HSEsol gives Co3Nb (space group #186) a net magnetic moment μ of 1.54 μ_B/atom. In experiments on Co3Nb (C15, Fd-3m), the saturation moment per atom is 0.128 μB. SCAN gives dhcp lanthanum an average volume per atom of 37.1 Å^3/atom. As measured, it has a volume of 37.42 Å³/atom (diffraction). PBE0 predicts that hexagonal dinickel phosphide has a cell length a of 5.807 Å and a unit-cell edge length c of 3.299 Å. In the lab, it shows a = 5.865, c = 3.387 Å (hexagonal). revPBE predicts that NdGaO3 (space group Pnma) (remark: the highest polar mode's) has a zone-centre transverse optical phonon frequency of 532 cm-1. LAK predicts that Cs2CuCl4 (cesium tetrachlorocuprate(II)) (space group #62) has a formation energy from the elements of -1.79 eV per atom. B3LYP predicts that alpha-phosphorus sesquisulfide (space group #62) (remark: it relaxed far from the starting structure) has a computed direct gap E_g^dir of 4.59 eV. r2SCAN0 predicts that Pd3P2S8 (palladium thiophosphate) (space group #164) has a formation energy from the elements of -0.49 eV per atom. G₀W₀@HSE06 predicts that RbPSe6 (space group Pca21) (on the r2SCAN+rVV10 structure) has a computed direct gap E_g^dir of 3.20 eV. r2SCAN0 gives Mo10Ag6O33 (space group #2) a formation energy from the elements of -1.68 eV per atom. LAK gives SnCdNa2S4 (space group #5) an average volume per atom of 27.2 Å^3/atom. r²SCAN predicts that hexagonal tungsten carbide (space group #187) has an effective isotropic shear modulus μ of 297 GPa, an orientation-averaged Young's modulus of 715 GPa, a ν (polycrystalline) of 0.205, an elastic tensor component C11 of 737 GPa, an elastic tensor component C12 of 242 GPa and an elastic tensor component C13 of 175 GPa. Experiment gives WC (P-6m2) a shear modulus of 280 GPa, a Young's modulus of 706 GPa (hexagonal), a Poisson's ratio of 0.22 (298 K), a C11 of 720 GPa (single crystal), a C12 of 254 GPa (single crystal, ultrasonic pulse-echo) and a C13 of 267 GPa (single crystal). HSEsol gives zinc blende boron phosphide an effective isotropic shear modulus μ of 177 GPa, an orientation-averaged Young's modulus of 399 GPa, a ν (polycrystalline) of 0.129, an elastic tensor component C11 of 371 GPa, an elastic tensor component C12 of 82.7 GPa and an elastic tensor component C13 of 82.7 GPa. As measured, it has a shear modulus of 136 GPa, a Young's modulus of 324 GPa, a Poisson's ratio of 0.19, a C11 of 354 GPa (single crystal, picosecond interferometry at room temperature) and a C12 of 100 GPa (zincblende, 298 K, Brillouin scattering). HSEsol gives SrLiBO3 (space group #14) a cell length a of 6.465 Å, a b-axis lattice constant of 6.617 Å, a unit-cell edge length c of 7.675 Å and a lattice angle β of 123.20 deg. Experimentally, it has a = 6.476, b = 6.684 Å (diffraction, on the paper's own axes). vdW-DF3-opt2 gives full-Heusler InTiNi2 a formation energy from the elements of -0.37 eV per atom. When it is measured, the formation enthalpy is -114 kJ/mol, or -0.295 eV per atom (by high-temperature direct reaction calorimetry). r²SCAN gives hexagonal close-packed technetium an average volume per atom of 14.2 Å^3/atom. In experiments on Tc (P63/mmc), the volume is 14.30 Å³/atom (diffraction). HSE06+D3 gives B2 CdTm an average volume per atom of 23.7 Å^3/atom. As measured, it has a volume of 24.21 Å³/atom (diffraction).